Calculations on KLaHf2O6 in I-42m with MACE-MPA-0+D3(BJ) (machine-learned potential) (remark: without LO-TO splitting) yield a highest-frequency Γ mode without LO–TO splitting of 769 cm^-1.
With PET-OMAD-S (machine-learned potential), we obtain for rhombohedral Si5Ge4Sn in #160 an atomic volume of 22.3 Å³/atom.
With PET-OMAD-S (machine-learned potential), we obtain for Ge2SiN4 in Pm (+2% uniaxial strain along [010]) a total energy per atom referenced to zero strain of 5.332 meV per atom and a uniaxial stress σ (positive in tension) of 7.325 GPa.
Calculations on cubic Be2Cr in #227 (at 9 GPa) with RPBE yield an atomic volume of 8.5 Å³/atom.
Calculations on orthorhombic manganese telluride in #63 with DFT-PBE yield an average DOS within approximately ±0.4 eV of the Fermi level of 0.542 states/eV per atom and a highest spin moment of any atom of 4.159 Bohr magnetons. Experimentally, MnTe (hexagonal NiAs type, P63/mmc) has an ordered moment of 4.8 μB (for Mn, neutron diffraction).
Calculations on monoclinic WMo3Se3S3Te2 in #6 (+1.5% biaxial strain in the (001) plane) with PBE+D3(BJ) yield a harmonic mean of the directional hole effective masses of 0.916 m0, a total energy per atom referenced to zero strain of 5.768 meV per atom and a mean in-plane stress σ_∥ (positive = tensile) of 3.139 GPa.
Calculations on monoclinic CsLuS2O8 in #12 (+1.5% biaxial strain in the (100) plane) with DFT-PBE yield a total energy per atom referenced to zero strain of 0.856 meV per atom and a mean in-plane stress σ_∥ (positive = tensile) of 0.756 GPa.
Calculations on Si3Sb4 in P31c with PET-OMat-S (machine-learned potential) yield a bulk modulus B_0 of 36 GPa.
Calculations on a free-standing 2D crystal of vanadium disulfide (on the lattice of TaS2) with DFT (LDA) yield a work function φ of 5.87 eV.
Calculations on a free-standing 2D crystal of In3Se2S (+0.5% biaxial strain in its plane) with HSE06@PBE (remark: doubtful) yield a conduction band minimum below the vacuum level of 4.33 eV.
With HSEsol, we obtain for Bi2FeAlO6 in R3 (-1.5% uniaxial strain along [0001]) (remark: not the ground state) a magnetic moment of 0.50 μ_B/atom.
Calculations on trigonal W2Mo2S7Se in #156 (-1.5% biaxial strain in the (0001) plane, other dimensions held) with vdW-DF-cx yield a theoretical lowest direct bandgap of 1.782 eV.
Calculations on hexagonal BaScIr6Si4 in #191 with DFT (LDA) (remark: doubtful: it includes the strain energy of another functional's geometry) yield a formation energy from the elements of -0.71 eV/atom.
With DFT-PBEsol, we obtain for 3C-SiC in F-43m a theoretical lowest direct bandgap of 4.443 eV. In the lab, SiC (F-43m) shows a smallest direct gap of 6.0 eV (cubic, 300 K).
Calculations on hexagonal PbFCl in #194 with DFT-PBEsol yield a theoretical lowest direct bandgap of 3.281 eV. Experimentally, PbFCl (P4/nmm) has a band gap of 5.2 eV (single crystal, reflection spectroscopy).
Calculations on hexagonal TaW2B6 in #191 with DFT (LDA) (remark: doubtful: it includes the strain energy of another functional's geometry) yield a formation energy from the elements of -0.32 eV/atom.
With DFT-PBE, we obtain for cubic Lu3ScN in #221 (at 1.5 GPa) an average DOS within approximately ±0.2 eV of the Fermi level of 1.218 states/eV per atom.
Calculations on orthorhombic Co2PtSi6 in #71 (-2.25% biaxial strain in the (100) plane, other dimensions held) with DFT-PBEsol yield an average nearest-neighbour interatomic distance of 2.283 Å, a minimum distance from Si to its nearest neighbors of 2.257 Å and a maximum first-shell bond length around silicon of 2.928 Å.
Calculations on YScO3 in P3m1 (on the lattice of InScO3) with DFT-PBEsol yield an average nearest-neighbour interatomic distance of 2.126 Å and an average nearest-neighbor distance at the 6-coordinate Y site of 2.254 Å.
With DFT-PBE, we obtain for tetragonal Ni6AlGe in #123 (+1.2% shear strain between [001] and [110]) an average DOS within approximately ±0.2 eV of the Fermi level of 0.828 states/eV per atom, a degree of spin polarisation around E_F of -39.65 %, a highest spin moment of any atom of 0.190 Bohr magnetons, a total energy per atom referenced to zero strain of 0.584 meV per atom and a shear stress of 1.377 GPa.
Calculations on Li2CdSiSe4 in I-4 (+2.4% biaxial strain in the (001) plane) with DFT-PBE yield a harmonic mean of the directional hole effective masses of 0.814 m0.
With PBE+D3, we obtain for rhombohedral AgGaOTe in #160 (at 8 GPa) an average DOS within approximately ±0.2 eV of the Fermi level of 0.383 states/eV per atom.
Calculations on alpha-lithium aluminate (+0.75% biaxial strain in the (0001) plane) with HSE06@PBE yield a theoretical VBM–CBM gap of 8.10 eV.
With PBE0@PBE, we obtain for hexagonal zinc selenide in #186 (on the lattice of ZnS) a theoretical VBM–CBM gap of 3.68 eV. In the lab, unstrained ZnSe (wurtzite, P63mc) shows a band gap of 2.8 eV.
Calculations on AuAlPt2F12 in P-1 with PET-MAD-S 1.6 (machine-learned potential) yield a wavenumber of the lowest-lying optical phonon at the Brillouin zone centre (negative if imaginary) of 37.55 cm^-1.
Calculations on cubic ZrCo2 in #227 (+1.5% biaxial strain in the (001) plane) with DFT-PBE yield an average DOS within approximately ±0.2 eV of the Fermi level of 1.273 states/eV per atom.
With TASK, we obtain for tetragonal GaAl2As3 in #119 (+1% uniaxial strain along [001]) (remark: doubtful) an electron band mass of 0.19 m0.
With DFT-PBEsol, we obtain for tetragonal Sc3In2N5 in #139 an atomic volume of 11.8 Å³/atom.
Calculations on Er2Co3CrGe4 in P-4m2 with DFT-PBE yield a lattice parameter a of 3.951 Å and a unit-cell parameter c of 10.31 Å.
With DFT (LDA), we obtain for RbCaBr3 in Pm-3m a theoretical VBM–CBM gap of 3.89 eV.
Calculations on Mo6PbSn in Pm-3 with PET-OMAD-S (machine-learned potential) (remark: without LO-TO splitting) yield a highest-frequency Γ mode without LO–TO splitting of 240 cm^-1.
With DFT-PBEsol, we obtain for rhombohedral Ti2CSi in #166 an average DOS within approximately ±0.2 eV of the Fermi level of 0.461 states/eV per atom and a Fermi velocity averaged over the Fermi surface of 4.079 10⁵ m/s.